First-principles data

Formula; Space group; Method; Result; measured
wurtzite InAs; P63mc; PET-OMat-S (machine-learned potential); "shear modulus (Hill average) 24.91 GPa; Young's modulus (Hill average) 63.61 GPa; elastic constant C11 82.55 GPa; elastic constant C12 35.03 GPa; elastic constant C13 23.41 GPa; elastic constant C33 98.27 GPa"; InAs (F-43m): shear modulus = 28 GPa, Young's modulus = 74 GPa
wurtzite HgTe; P63mc; DFT (PBE); "shear modulus (Hill average) 14.56 GPa; Young's modulus (Hill average) 39.22 GPa; elastic constant C33 68.08 GPa; elastic constant C44 11.47 GPa; transverse speed of sound in a polycrystal 1.377 km/s; elastic Debye temperature 140.2 K"; HgTe (F-43m): shear modulus = 14.7 GPa, Young's modulus = 39.4 GPa (290 K, Hill average from single-crystal stiffnesses), Debye temperature = 147.5 K (calorimetric, limit T to 0 K)
Ba2PbNbO6; P4/mmm; MACE-MPA-0 (machine-learned potential); "shear modulus (Hill average) 52.98 GPa; Young's modulus (Hill average) 137.5 GPa; elastic constant C11 183.1 GPa; elastic constant C12 86.33 GPa; elastic constant C13 65.21 GPa; elastic constant C33 221.4 GPa"; -
Hf₂Zr₃O₁₀; R3̄m, #166; SevenNet-l3i5+D3(BJ) (machine-learned potential); "shear modulus (Hill average) 97.39 GPa; Young's modulus (Hill average) 257.7 GPa; elastic constant C11 364.3 GPa; elastic constant C12 164.1 GPa; elastic constant C13 199.1 GPa; elastic constant C33 331.5 GPa"; -